DFT results

[r2SCAN+rVV10] tetragonal Al(OH)F2 (space group #141): volumetric mass density = 2.33 g/cc, energy above the lowest-energy combination of other phases = 26 meV atom⁻¹, cohesive energy = 5.10 eV atom⁻¹
[r2SCAN] CaY2S2F4 (space group I4/mmm): volumetric mass density = 4.33 g/cc, energy above the lowest-energy combination of other phases = 11 meV atom⁻¹, cohesive energy = 5.84 eV atom⁻¹
[r2SCAN] YCuSn (space group P63/mmc): volumetric mass density = 6.92 g/cc, energy above the lowest-energy combination of other phases = 72 meV atom⁻¹, cohesive energy = 4.36 eV atom⁻¹, DOS at the Fermi level = 0.45 per eV per atom
[r2SCAN] orthorhombic CoFe2Se4 (space group #50): E_form = -0.4 eV atom⁻¹
[r2SCAN] trigonal KSbF6 (space group #163): E_form = -2.8 eV atom⁻¹
[r2SCAN] Cs14Cu11O13 (space group C2): volumetric mass density = 4.47 g/cc, energy above the lowest-energy combination of other phases = 33 meV atom⁻¹, cohesive energy = 3.41 eV atom⁻¹
[r2SCAN+rVV10] orthorhombic PbSn3O8 (space group #47): E_form = -1.7 eV atom⁻¹
[r2SCAN] cubic LuCoRuSn (space group #216), spin polarisation off: theoretical energy gap = 0.0 eV
[r2SCAN] SrFeN (space group Cmcm): largest atom-resolved magnetic moment = 2.31 μB, net magnetization = 0.00 T, energy advantage of parallel spin alignment over the best alternative arrangement = -16.8 meV per magnetic atom
[r2SCAN] BaZnSnAs2 (space group P-3m1): theoretical energy gap = 0.4 eV
[r2SCAN+U] Cs3NiO2(O2)2 (space group P-1): E_form = -1.1 eV atom⁻¹
[r2SCAN] trigonal SrEuSe2 (space group #164): E_form = -2.2 eV atom⁻¹
[PBE] DyPtP (space group P-6m2): average volume per atom = 19 A^3/atom
[r2SCAN] orthorhombic ErZnF5 (space group #71): volumetric mass density = 6.78 g/cc, energy above the lowest-energy combination of other phases = 35 meV atom⁻¹
[r2SCAN] monoclinic CuMnSbO6 (space group #12): theoretical smallest valence-to-conduction band separation at the same k-point = 0.60 eV
[r2SCAN] cubic Cs2KInH6 (space group #225): average volume per atom = 19 A^3/atom
[PBE] SnSO4 (space group C2): theoretical smallest valence-to-conduction band separation at the same k-point = 3.55 eV
[r2SCAN] tetragonal V2H (space group #131): average volume per atom = 10 A^3/atom
[HSE06] orthorhombic Cs2RbAuGe4 (space group #59): theoretical smallest valence-to-conduction band separation at the same k-point = 1.39 eV
[HSE06] tetragonal KTlSe2 (space group #140): theoretical energy gap = 2.0 eV
[r2SCAN] K3AuO (space group Pm-3m): volumetric mass density = 3.85 g/cc, cohesive energy = 2.59 eV atom⁻¹
[r2SCAN] 2H-LiTaS2: volumetric mass density = 6.65 g/cc, cohesive energy = 5.27 eV atom⁻¹
[r2SCAN] orthorhombic CsCdSbSe3 (space group #40): net magnetic moment μ = 0.0 μB per atom
[the Bethe-Salpeter equation (on r2SCAN's bands)] tetragonal KH4Cl5 (space group #109), gap: HSE06: S1 exciton binding energy (BSE) = 2.118 eV, first bright exciton energy above S1 = 197 meV, singlet–triplet energy gap ΔEST = 724.4 meV
[PBE] orthorhombic V3PtB4 (space group #47): bulk modulus B = 264 GPa
[r2SCAN] Eu2OsH6 (space group I4/mmm): largest atom-resolved magnetic moment = 6.61 μB, net magnetization = 1.35 T, magnitude of the spin polarization at the Fermi level = 100 %, energy advantage of parallel spin alignment over the best alternative arrangement = 11 meV per magnetic atom
[r2SCAN+U] rhombohedral CoAl3O6 (space group #146): bulk modulus B = 259 GPa
[r2SCAN+D4] orthorhombic YTeI (space group #59): net magnetic moment μ = 0.0 μB per atom
[PBE] Li3AlH6 (space group R-3): E_form = -0.3 eV atom⁻¹ [experiment: formation enthalpy -0.3094 eV/atom (least negative of the experimental literature values in a review)]
[diffusion Monte Carlo on cohesion (with LDA's fixed nodes)] fluorite-type SrCl2 (space group Fm-3m): E_coh (DMC) = 4.35 eV atom⁻¹ [experiment: cohesive energy 295.2 kcal/mol]
[r2SCAN+rVV10] trigonal Mg4ZnS5 (space group #156): net magnetic moment μ = 0.0 μB per atom
[PBE] Li2ZnGe3 (space group P63mc): net magnetic moment μ = 0.0 μB per atom